Simulation summary

## tetragonal Cs$_2$KFeF$_6$ [P4/mmm, tetragonal]
HSE06 results
spin-alignment-induced bandgap narrowing in HSE06: 0.31 eV
FM-state bandgap (HSE06): 3.56 eV

## OsBe2B2 [Pa-3]
PBE results
net spin moment: 0.00 μB per atom

## tetragonal OsBeSi [I4mm, tetragonal]
PBE results
net spin moment: 0.00 μB per atom

## rhombohedral YSb$_3$F$_{12}$ [R3m, rhombohedral]
r2SCAN+D3 results
ΔH$_f$: -2.93 eV atom⁻¹

## tetragonal Zr$_2$MnGe$_2$ [P4/mbm, tetragonal]
r2SCAN results
ΔH$_f$: -0.70 eV atom⁻¹

## trigonal Be$_2$CrO$_4$H [P$\bar{3}$m1, trigonal]
r2SCAN+rVV10 results
volume per atom: 7.5 A^3/atom

## rhombohedral Cs$_3$Ru$_2$O$_8$ [R$\bar{3}$m, rhombohedral]
r2SCAN results
remark: the magnetic order is undecided
net spin moment: 0.23 μB per atom

## rhombohedral Ba$_2$Mg(BO$_3$)$_2$ [R$\bar{3}$m, rhombohedral]
PBE results
ΔH$_f$: -2.76 eV atom⁻¹

## K2AuPSe4 [P21/m]
r2SCAN+rVV10 results
net spin moment: 0.00 μB per atom

## TlMnRhSe3 [R3m]
r2SCAN results
calculated band gap: 0.68 eV

## hexagonal CsTa3S6 [P-62m]
r2SCAN+rVV10 results
largest local moment: 0.05 Bohr magnetons
magnetization: 0.02 T
absolute spin polarisation at the Fermi level: 13 %

## Eu2PBr2 [P-3m1]
the Hubbard-I limit (on PBEsol, with multiplets scaled to measurement) results
f-ion oxidation state (Hubbard-I): 2.5
energy to transfer an electron from the valence band to the f shell (Hubbard-I): 0.7 eV